DFT results

Formula & Symmetry & System & Method & Remark & Highest optical phonon frequency at Γ [1/cm] & observed \\
\hline
CaIn$_{2}$I$_{4}$ & C2/m & - & PET-MAD-S 1.6 (machine-learned potential) & without LO-TO splitting & 181 & - \\
beta-uranium disilicide & - & - & DFT-LDA & without LO-TO splitting & 478 & - \\
wurtzite mercury telluride & - & - & DFT (PBEsol) & without LO-TO splitting & 136 & HgTe (zinc blende, F-43m): highest zone-centre phonon = 116 cm⁻¹ (film, 1.5 K, resonant Raman scattering) \\
Ba$_{2}$Ir$_{2}$Al$_{7}$Ga & P2/m & - & MACE-MPA-0 (machine-learned potential) & without LO-TO splitting & 429 & - \\
Ga5N3Sb2 & R3m & - & PET-OMAD-S (machine-learned potential) & without LO-TO splitting & 657 & - \\
C14H22CuN4 & P-1 & - & rVV10 & without LO-TO splitting & 3406 & - \\
In$_{4}$AlAs$_{2}$Sb$_{3}$ & Imm2 & - & PET-MAD-S 1.6 (machine-learned potential) & without LO-TO splitting & 321 & - \\
C$_{9}$H$_{11}$NS$_{3}$ & P1 & - & rVV10 & without LO-TO splitting & 3285 & - \\
BAl$_{3}$PSb$_{3}$ & R3m & - & PET-OMAD-S (machine-learned potential) & without LO-TO splitting & 565 & - \\
Ti$_{5}$TaFe$_{6}$ & Immm & - & SevenNet-l3i5 (machine-learned potential) & without LO-TO splitting & 266 & - \\
NbVPt14 & Imm2, #44 & - & SevenNet-0 (machine-learned potential) & without LO-TO splitting & 157 & - \\
Ta$_{5}$MoSi$_{4}$ & P4/m & - & PET-OMat-S (machine-learned potential) & without LO-TO splitting & 457 & - \\
LiTaF6 & P42/mcm & - & PET-MAD-S 1.6 (machine-learned potential) & without LO-TO splitting & 688 & - \\
Hf2TaMn3 & R-3m & - & DFT (PBEsol) & without LO-TO splitting & 323 & - \\
Co$_{5}$Pd & P-3m1 & - & PET-OMat-S (machine-learned potential) & without LO-TO splitting & 261 & - \\
C$_{10}$H$_{6}$N$_{4}$O$_{4}$ & Fmmm & pressurized to 1.5 GPa & r2SCAN+D3(BJ) & without LO-TO splitting & 3221 & - \\